DFT results

Calculations on AlZrTaC3 (space group C2, #5) with SevenNet-0 (machine-learned potential) yield a volume of 11.5 Å3/atom.

With LDA, we obtain for InAlGa2Se6 (space group Cm, #8) a volume of 22.8 Å3/atom.

Calculations on InB2AlP4 (space group Amm2, #38) with r²SCAN yield a volume of 16.9 Å3/atom.

Calculations on PbSO4 (space group Pmn2_1, #31) with SevenNet-0 (machine-learned potential) yield a volume of 15.7 Å3/atom.

Calculations on Er2Mn11Co6C3 (space group R-3m, #166) with GGA-PBE yield a volume of 11.8 Å3/atom.

With r²SCAN, we obtain for Heusler VFe2Sn (remark: not the ground state; doubtful) a volume of 14.1 Å3/atom. As measured, it has a volume of 13.23 Å³/atom (diffraction).

Calculations on NbWMo2Se8 (space group P3m1) (-1% biaxial strain in the (0001) plane) with PBE+D3(BJ) yield a volume of 19.8 Å3/atom.

With LDA, we obtain for ordered In0.8Ga0.2As (space group I-4m2, #119) a volume of 26.5 Å3/atom.